Computed values

[PBEsol] TaInS2 (space group P-6m2): energy of formation = -0.94 eV/atom
[HSE06@PBE] GaAl2N3 (space group P3m1), P3m1 ordering, 33% unlike pairs: calculated smallest direct gap = 4.482 eV; vs observed: GaAl2N3 (alloy, P63mc): band gap 4.87 eV (film, optical transmittance and reflectance)
[r²SCAN] ordered CuI0.25Cl0.75 (space group P-43m), -2% equibiaxial strain in (111): volume = 20.7 Å³/atom
[PW91] TiNbC2 (space group P-6m2): density of states within about 0.2 eV of the Fermi level = 0.666 states/eV per atom, mean Fermi velocity = 2.824 10⁵ m/s
[PBE] Al3As2PO12 (space group C2): lattice constant a = 8.802 Å, lattice constant b = 5.154 Å, lattice constant c = 11.36 Å, density = 2.925 g/cm³, mean distance to the nearest neighbour = 1.667 Å, β of the conventional cell = 90.35 °
[PBEsol] TaNb2N3 (space group R32), -3% equibiaxial strain in (0001): volume = 10.1 Å³/atom
[LDA] ordered Ga0.5Al0.5Sb (space group P3m1): volume = 28.3 Å³/atom
[HSE06] Zr2SnMoSe8 (space group P2/m): calculated band gap = 0.00 eV
[revTPSS] HfSe2 (hafnium(IV) selenide) (space group P6_3/mmc): calculated band gap = 0.00 eV; vs observed: HfSe2 (phase not stated): band gap 1.13 eV (indirect, bulk)
[SevenNet-0 (machine-learned potential)] LaCaBi (space group I4/mmm): lowest optical phonon at the zone centre (negative if imaginary) = 43.63 cm⁻¹
[LDA] CoNi2B3 (space group C2/m): calculated band gap = 0.00 eV
[MACE-MPA-0 (machine-learned potential)] ordered Co2Hf0.5Zr0.5Si2 (space group C2/m), +3% axial strain along [100] at fixed cross-section: energy relative to the unstrained cell = 10.80 meV/atom, uniaxial stress, positive in tension = 8.211 GPa
[PBEsol] Ba3GeTe4 (space group Pm-3m): mean electron mass = 0.15 m_e
[PBEsol] TlGaTi2S6 (space group Pmm2), -0.8% equibiaxial strain in (001) (remark: doubtful: the gap is so narrow that the bands may be inverted): hole mass (harmonic mean over directions) = 0.664 m_e
[PBE] Ag2PdP2O7 (space group C2/c), (010) biaxial strain, ε∥ = +2%, ε⊥ = 0: mean distance to the nearest neighbour = 1.714 Å, shortest distance from O to its first shell of neighbours = 1.516 Å, longest distance from O to its first shell of neighbours = 1.628 Å
[PBE] Ni (space group Im-3m): density = 8.867 g/cm³, mean distance to the nearest neighbour = 2.426 Å, lattice constant a = 2.801 Å, mean distance from the Ni site to its 8 nearest neighbours = 2.426 Å; vs observed: Ni (Fm-3m): density 8.902 g/cm³ (99.95% pure); Ni (bcc, Im-3m): a = 2.82 Å (film, for GaAs(001), epitaxial on GaAs(001), grown at 170 K)
[GLLB-SC] h-BN (space group P63/mmc), +2% biaxial strain in the (0001) plane, other dimensions held (remark: doubtful): hole mass (harmonic mean over directions) = 1.134 m_e
[MACE-MPA-0 (machine-learned potential)] CdTiO2S (space group P4/mmm): elastic constant C44 = 25.71 GPa, Poisson's ratio (Hill average) = 0.291, longitudinal speed of sound in a polycrystal = 6.193 km/s, transverse speed of sound in a polycrystal = 3.364 km/s, elastic Debye temperature = 454.5 K
[PBEsol] zinc-blende scandium(III) nitride (space group F-43m): bulk modulus = 149 GPa; vs observed: ScN (Fm-3m): bulk modulus 221 GPa (powder, synchrotron XRD in a diamond anvil cell to 53.9 GPa)
[vdW-DF-cx] CdI2-type platinum(IV) selenide: lowest optical phonon at the zone centre (negative if imaginary) = 168.7 cm⁻¹
[LDA] ordered Li3OCl0.5Br0.5 (space group P4/mmm), -1% equibiaxial strain in (001): mean electron mass = 0.41 m_e
[GFN1-xTB (tight binding)] NbSi5C6 (space group P3m1): density of states within about 0.4 eV of the Fermi level = 0.297 states/eV per atom
[PBEsol] InBAl4N6 (space group Cm): mean distance from the B site to its 4 nearest neighbours = 1.690 Å
[PBE] V5B2As (space group I4/mcm): net moment = 0.00 μB/atom
[vdW-DF-cx] Nb2RuNiSi2 (space group R-3m): energy of formation = -0.11 eV/atom
[PBE] ordered In1.5Ga0.5O3 (space group R3), +3% equibiaxial strain in (0001): calculated band gap = 0.76 eV
[PBE] ordered K0.5Na0.5LiSe (space group P4mm): volume = 22.9 Å³/atom
[PBE] Ho5Mn3Ga2 (space group I2_13): lattice constant a = 9.600 Å
[HSEsol] ScNbN2O (space group Cmmm), +2% uniaxial strain along [010]: calculated smallest direct gap = 2.732 eV
[HSE06@PBE] HfZr2O6 (space group P-3m1), at a pressure of 2 GPa: calculated smallest direct gap = 5.572 eV
[HSE06@PBE] Y2InN3 (space group C2/m): calculated band gap = 2.81 eV
[PBEsol] 3C-SiC (space group F-43m): energy of formation = -0.28 eV/atom; vs observed: formation enthalpy -65.3 kJ/mol (cubic, beta, 298.15 K)